## rhombohedral ordered Ga₀.₅Al₁.₅O₃ (R3̄, No. 148)
SevenNet-l3i5 (machine-learned potential) results
shear modulus (Hill average): 108.5 GPa
Young's modulus (Hill average): 270.2 GPa
elastic constant C11: 394.7 GPa
elastic constant C12: 128.3 GPa
elastic constant C13: 64.66 GPa
elastic constant C33: 309.8 GPa

## tetragonal ordered Mg₂Si₀.₅Ge₀.₅ (P4/mmm, No. 123), +1.5% uniaxial strain along [100]
DFT-PBE results
volume: 22 Å³ per atom

## trigonal GaIn₃SSe₃ (P3m1, No. 156)
r2SCAN+D3(BJ) results
lattice constant a: 3.912 Å
lattice constant c: 16.63 Å
density: 5.147 g/cm³
mean distance to the nearest neighbour: 2.568 Å
shortest distance from Ga to its first shell of neighbours: 2.509 Å
longest distance from Ga to its first shell of neighbours: 2.614 Å

## hexagonal boron monophosphide (BP) (P6̄m2, No. 187)
r2SCAN+rVV10 results
remark: without LO-TO splitting
top optical phonon: 988 cm⁻¹
experiment: BP (zinc blende, F-43m): highest zone-centre phonon 794 cm⁻¹ (300 K, Raman scattering)

## tetragonal ordered Sn₀.₂Si₀.₈C (I4̄m2, No. 119)
PET-OMat-S (machine-learned potential) results
bulk modulus: 186 GPa

## monoclinic CuF₄In (C2/m, No. 12), -1.6% biaxial strain in the (001) plane
PET-OMat-S+D3(BJ) (machine-learned potential) results
lowest optical phonon at the zone centre (negative if imaginary): 14.27 cm⁻¹

## Ta2W2Ge3Si5 (Pm)
DFT-PBEsol results
volume: 14 Å³ per atom

## CuPt-ordered InGaAs2 (R3m), -2% biaxial strain in the (0001) plane
DFT-PBE results
volume: 26 Å³ per atom

## monoclinic O₈Ti₃V (Cm, No. 8), +1% biaxial strain in the (001) plane
DFT-HSE06 results
largest spin moment on one atom: 0.764 μB

## tetragonal FeGaMo (I4mm, No. 107), +1.2% uniaxial strain along [001]
AM05 results
remark: doubtful
volume: 13 Å³ per atom

## Pb3Si3N8 (R3), on the lattice of Ge3Si3N8
vdW-DF-cx results
mean electron mass: 0.19 electron masses

## trigonal MoSe₂Te₂W (P3m1, No. 156)
PBE+D3(BJ) results
lattice constant a: 3.381 Å
lattice constant c: 13.18 Å
density: 8.822 g/cm³
mean distance to the nearest neighbour: 2.597 Å
shortest distance from Mo to its first shell of neighbours: 2.536 Å
longest distance from Mo to its first shell of neighbours: 2.705 Å

## hexagonal IrPt₆Rh (P6̄m2, No. 187), -1.2% biaxial strain in the (0001) plane
DFT-r2SCAN results
density of states within about 0.2 eV of the Fermi level: 1.600 states/eV per atom
energy relative to the unstrained cell: 6.360 meV/atom
mean in-plane stress, positive in tension: -6.319 GPa

## rhombohedral ordered HgS₀.₂Te₀.₈ (R3m, No. 160)
Stillinger-Weber (force field) results
remark: without LO-TO splitting
top optical phonon: 312 cm⁻¹

## pyrite FeS2 (Pa-3)
PET-MAD-S 1.6 (machine-learned potential) results
volume: 13 Å³ per atom
experiment: volume 13.25 Å³/atom (295 K, diffraction)

## orthorhombic C₄Ir₄SrY (F222, No. 22), at 8 GPa
DFT-PBEsol results
lattice constant a: 6.384 Å
lattice constant b: 9.210 Å
lattice constant c: 9.241 Å
density: 12.14 g/cm³
mean distance to the nearest neighbour: 2.142 Å
shortest distance from Ir to its first shell of neighbours: 1.956 Å

## Sr3ZrTi2O9 (P-3m1), -0.75% biaxial strain in the (11-20) plane
DFT-PBEsol results
volume: 12 Å³ per atom

## Li2MgPb (Fm-3m)
DFT-PBE results
lowest optical phonon at the zone centre (negative if imaginary): 125.8 cm⁻¹

## stolzite (lead tungsten oxide)
PET-OMAD-S (machine-learned potential) results
volume: 15 Å³ per atom
experiment: volume 14.99 Å³/atom (290 K, diffraction)

## rhombohedral Ag₂PSe (R3̄m, No. 166), at 5 GPa
DFT-PBEsol results
density of states within about 0.2 eV of the Fermi level: 0.474 states/eV per atom
mean Fermi velocity: 7.576 10⁵ m/s

## wurtzite indium monoarsenide (P6₃mc, No. 186), +0.75% shear strain between [1-100] and [11-20]
DFT (LDA) results
lowest optical phonon at the zone centre (negative if imaginary): 37.28 cm⁻¹

## orthorhombic Mo₂Si₆W (C222, No. 21), -4.5% biaxial strain in the (001) plane, other dimensions held
DFT-PBE results
mean distance to the nearest neighbour: 2.517 Å
shortest distance from Mo to its first shell of neighbours: 2.534 Å
longest distance from Mo to its first shell of neighbours: 2.569 Å

## LiMo3S6 (P-3m1), at 1.5 GPa
DFT-PBE results
density of states within about 0.2 eV of the Fermi level: 0.550 states/eV per atom

## tetragonal manganous oxide (MnO) (I4̄m2, No. 119), -0.75% biaxial strain in the (001) plane
PBE+U results
calculated band gap: 0.8 eV
experiment: unstrained MnO (manganosite, Fm-3m): band gap 3.6 eV